First-principles data

## Cs3ScF6 (space group Fm-3m)
SCAN+rVV10 results
calculated Eg: 7.11 eV

## HfTiTe4 (space group P-1, #2)
rVV10 results
calculated Eg: 0.00 eV

## barium indium oxide (space group P2_1/c, #14)
optB88-vdW results
calculated Eg: 1.93 eV
observed: Ba2In2O5 (Ima2): optical gap 2.94 eV (at an unstated temperature, by diffuse reflectance spectroscopy, on a polycrystal)

## LaMnAl6 (space group P4/mmm, #123)
PBEsol+DMFT results
calculated Eg: 0.00 eV

## B2PN (space group Cmm2), Pmm2 order with 67% unlike pairs
B3PW91 results
calculated Eg: 1.84 eV

## MgCd2Hg2Se5 (space group I-4m2), +0.8% biaxial strain in the (001) plane
PBEsol results
remark: doubtful: the gap is so narrow that the bands may be crossed or inverted
calculated Eg: 0.10 eV

## VPtSe2Te2 (space group P-3m1), on the lattice of TaPtSe2Te2
PBEsol+SOC results
calculated Eg: 0.00 eV

## CBrN (space group Pmmn, #59), biaxial ε∥ = -1.6%, (010) plane
HSE06+D3 results
calculated Eg: 6.49 eV

## vanadium(IV) oxyfluoride (space group Imm2, #44), magnetic ordering: 90° spiral
HSE06+D3(BJ) results
calculated Eg: 3.57 eV

## TiSn3SSe7 (space group P3m1, #156)
HSE12 results
calculated Eg: 1.04 eV

## In2AlGaSe6 (space group P1, #1), +0.75% [001] uniaxial strain
BEEF-vdW results
calculated Eg: 1.16 eV

## Hf2ZrS3Se3 (space group Cm, #8)
rev-vdW-DF2 results
calculated Eg: 0.44 eV

## C7H4BrNSe (space group P2_1, #4)
rVV10 results
calculated Eg: 2.06 eV

## Cr2TiVN4 (space group Cm)
r2SCAN results
remark: doubtful
calculated Eg: 0.00 eV

## Ca3Ga3Si2SbO14 (space group P321, #150), biaxial ε∥ = -1.5%, (0001) plane
DD-RSH-CAM results
calculated Eg: 7.48 eV

## AgCNS (space group C2/c, #15)
evGW0@r2SCAN results
calculated Eg: 3.93 eV
observed: AgCNS (C2/c): band gap 3.4 eV (powder, nanostructure, diffuse reflectance)